We ran revPBE on Fe2CoPd [P4/mmm] and found that its density of states within about 0.2 eV of the Fermi energy is 0.695 states/eV per atom, its average Fermi velocity is 3.486 10⁵ m/s, its spin polarization near E_F is -59.71 % and its maximum site-projected spin moment is 2.861 Bohr magnetons. When K2AlBZrO6 [R3m] is calculated with PBE, the incompressibility is 59 GPa. When a Nb2AsP(010) slab [Imm2, #44] (film 8.5 angstroms in thickness) is calculated with r2SCAN, the mean nearest-neighbour distance is 2.521 Å, the slab thickness d between the centres of the outermost atoms is 6.971 Å and the minimum interatomic distance is 2.462 Å. When a neutral S-on-Se antisite (S_{Se}) (site 1 of 2) in a sheet of Hf3S4Se2 (supercell size: 27 atoms, reference: pure elements) is calculated with PBE, the energy of formation is -0.36 eV. We ran RPBE on a neutral Hg-on-Cd antisite (Hg_{Cd}) (site 2 of 2) in Cd2HgZnS4 [P3m1, #156] (32 atoms per supercell) and found that its calculated maximum bandgap in the neighbourhood of the Fermi energy is 0.757 eV and its calculated HOMO-LUMO energy gap ΔE_HL is 0.757 eV. We ran LAK on a B20 RuGe(001) slab (film 4.8 angstroms in thickness) (remark: doubtful: it includes the strain energy of another functional's geometry) and found that its E_surf is 1.04 J/m2. We ran LDA on C substituting for N in Ti3N2 [R-3c] (25% C) and found that its density of states within about 0.4 eV of the Fermi energy is 0.602 states/eV per atom. When CdSe (P63mc) is measured, the volume is 28.05 Å³/atom (diffraction). When sphalerite-type CdSe is calculated with r2SCAN+D3(BJ), the volume is 28.3 Å³ per atom.